Relaxed structures from a DFT study of Cr on C's site in SiC (F-43m)

They can include metastable forms and reference structures, such as a clean host or a free molecule. Learned potentials proposed many of the starting structures, and made any amorphous part.

A periodic cell (C35CrSi36, charge +2, net moment 4 μB), relaxed in HSE06 with forces of up to 0.23 eV/Å left:
72
Lattice="0 -4.3567 8.7134 8.7134 0 4.3567 -4.3567 8.7134 0" pbc="T T T"
Si 0.012 0.031 0.016
C -1.165 3.304 1.071
Cr 1.869 1.909 1.877
Si -2.221 4.385 2.182
Si 0.038 6.492 2.183
Si 2.328 -0.305 2.323
Si -0.272 2.241 2.269
C 1.057 -1.148 3.301
C -1.185 1.069 3.32
C 3.271 1.068 3.263
C 1.078 3.276 3.266
C -1.094 5.444 3.266
C 3.276 5.461 3.272
C 1.097 7.622 3.263
Si 4.349 4.354 4.349
Si -0.023 0.003 4.359
Si 4.376 -0.019 4.369
Si 2.166 2.181 4.417
Si 6.508 2.18 4.35
Si -0.013 4.36 4.357
Si -2.179 6.493 4.394
Si 2.196 6.548 4.352
C 3.265 -1.094 5.436
C 1.071 1.092 5.43
C 5.437 1.087 5.445
C -1.091 3.254 5.438
C 3.271 3.266 5.441
C 1.118 5.448 5.412
C 5.421 5.454 5.437
C -3.277 5.426 5.459
C 3.287 7.659 5.463
Si -0.02 -2.176 6.507
Si 2.179 0.024 6.503
Si 6.504 -0.01 6.543
Si -0.012 2.172 6.537
Si 4.356 2.182 6.534
Si -2.172 4.334 6.517
Si 2.175 4.356 6.525
Si 0.037 6.532 6.49
Si 4.333 6.515 6.531
C -1.029 5.415 7.537
C 1.07 -1.065 7.552
C 5.431 -1.102 7.62
C -1.092 1.069 7.616
C 3.264 1.09 7.61
C 1.09 3.259 7.61
C 5.432 3.273 7.626
C 3.253 5.437 7.618
C -3.253 3.294 7.656
Si 2.278 -2.121 8.444
Si 6.533 -2.182 8.698
Si -0.004 -0.015 8.706
Si 4.356 0.011 8.695
Si -2.182 2.146 8.7
Si 2.184 2.184 8.699
Si 6.484 2.185 8.747
Si 0.015 4.347 8.697
Si 4.343 4.356 8.711
C 5.457 -3.284 9.791
C 3.276 -1.093 9.781
C 7.605 -1.093 9.789
C 1.097 1.078 9.778
C 5.415 1.092 9.829
C -1.05 3.201 9.774
C 3.266 3.267 9.806
Si 4.425 -2.187 10.871
Si 6.525 -0.002 10.884
Si 2.184 0.071 10.881
Si 4.353 2.194 10.902
Si 2.193 4.351 10.894
C 7.638 -3.249 12.002
C 5.436 -1.092 11.974

A periodic cell (C35CrSi36, charge +2, net moment 2 μB), relaxed in DD-RSH-CAM with forces of up to 0.22 eV/Å left:
72
Lattice="0 -4.3567 8.7134 8.7134 0 4.3567 -4.3567 8.7134 0" pbc="T T T"
C -1.169 3.318 1.059
Cr 1.958 1.917 1.96
Si -0.245 2.251 2.215
Si -2.223 4.382 2.184
Si 0.028 6.497 2.18
Si 2.252 -0.289 2.253
C 1.059 -1.174 3.317
C -1.155 1.077 3.301
C 3.268 1.051 3.26
C 1.092 3.274 3.251
C -1.092 5.435 3.263
C 3.281 5.465 3.276
C 1.1 7.616 3.26
Si -0.013 -0.005 4.349
Si 4.37 -0.031 4.361
Si 2.171 2.193 4.444
Si 6.509 2.181 4.353
Si -0.016 4.36 4.352
Si 4.354 4.361 4.357
Si -2.179 6.491 4.387
Si 2.189 6.546 4.356
C 3.265 -1.098 5.436
C 1.071 1.093 5.433
C 5.433 1.084 5.438
C -1.089 3.258 5.437
C 1.113 5.44 5.417
C 5.423 5.454 5.44
C 3.277 3.274 5.45
C -3.276 5.423 5.459
C 3.282 7.65 5.469
Si -0.015 -2.175 6.503
Si 2.182 0.02 6.498
Si 6.508 -0.001 6.54
Si -0.011 2.178 6.536
Si 4.358 2.176 6.537
Si -2.174 4.344 6.522
Si 2.173 4.356 6.535
Si 0.023 6.532 6.503
Si 4.336 6.511 6.542
C 1.058 -1.046 7.542
C 5.434 -1.098 7.622
C -1.096 1.079 7.607
C 3.258 1.089 7.612
C 1.086 3.262 7.614
C 5.431 3.268 7.626
C -1.049 5.425 7.568
C 3.253 5.434 7.622
C -3.247 3.285 7.65
Si 2.215 -2.112 8.47
Si 6.536 -2.182 8.698
Si -0.01 -0.001 8.697
Si 4.348 0.008 8.69
Si -2.177 2.147 8.704
Si 2.18 2.184 8.7
Si 6.496 2.185 8.734
Si 0.006 4.343 8.706
Si 4.346 4.352 8.715
C 5.464 -3.284 9.795
C 3.264 -1.094 9.797
C 7.606 -1.09 9.786
C 1.098 1.076 9.782
C 5.415 1.086 9.82
C -1.04 3.182 9.774
C 3.265 3.263 9.805
Si 4.451 -2.176 10.874
Si 6.531 0.001 10.88
Si 2.192 0.089 10.887
Si 4.356 2.193 10.896
Si 2.194 4.345 10.895
C 7.638 -3.246 11.999
C 5.441 -1.083 11.979
Si 4.34 4.345 13.056

A periodic cell (C35CrSi36, charge +2, net moment 4 μB), relaxed in DD-RSH-CAM with forces of up to 0.16 eV/Å left:
72
Lattice="0 -4.3567 8.7134 8.7134 0 4.3567 -4.3567 8.7134 0" pbc="T T T"
C -1.171 3.314 1.068
Cr 1.868 1.908 1.88
Si -2.226 4.384 2.184
Si 0.036 6.497 2.187
Si 2.324 -0.296 2.316
Si -0.291 2.24 2.268
C 1.062 -1.147 3.301
C -1.188 1.065 3.327
C 3.276 1.068 3.266
C 1.074 3.272 3.265
C -1.093 5.439 3.265
C 3.278 5.458 3.275
C 1.103 7.618 3.264
Si 6.51 2.185 4.349
Si -0.02 0.002 4.359
Si 4.379 -0.023 4.367
Si 2.166 2.181 4.424
Si -0.013 4.354 4.361
Si 4.354 4.355 4.356
Si -2.172 6.492 4.394
Si 2.198 6.545 4.357
C 3.272 -1.096 5.437
C 1.069 1.091 5.434
C 5.435 1.091 5.438
C -1.1 3.252 5.439
C 3.273 3.266 5.443
C 1.123 5.441 5.411
C 5.421 5.458 5.441
C -3.28 5.427 5.453
C 3.286 7.66 5.463
Si -0.014 -2.174 6.507
Si 2.184 0.021 6.499
Si 6.503 -0.004 6.539
Si -0.012 2.176 6.537
Si 4.355 2.178 6.537
Si -2.174 4.341 6.517
Si 2.178 4.352 6.531
Si 0.041 6.527 6.489
Si 4.335 6.521 6.532
C -1.023 5.412 7.536
C 1.066 -1.055 7.551
C 5.435 -1.102 7.614
C -1.098 1.077 7.615
C 3.261 1.089 7.614
C 1.087 3.26 7.614
C 5.431 3.268 7.628
C 3.257 5.438 7.617
C -3.252 3.293 7.653
Si 2.283 -2.118 8.426
Si 0 -4.335 8.716
Si 6.535 -2.181 8.695
Si -0.007 -0.009 8.705
Si 4.354 0.005 8.692
Si -2.184 2.151 8.705
Si 2.182 2.184 8.7
Si 6.479 2.178 8.749
Si 0.018 4.349 8.701
Si 4.343 4.352 8.711
C 5.467 -3.286 9.792
C 3.274 -1.098 9.781
C 7.607 -1.093 9.787
C 1.092 1.081 9.78
C 5.407 1.087 9.831
C -1.049 3.204 9.775
C 3.266 3.263 9.806
Si 4.431 -2.19 10.869
Si 6.527 -0.003 10.884
Si 2.183 0.078 10.881
Si 4.352 2.192 10.903
Si 2.196 4.347 10.896
C 7.638 -3.243 11.997
C 5.433 -1.089 11.973
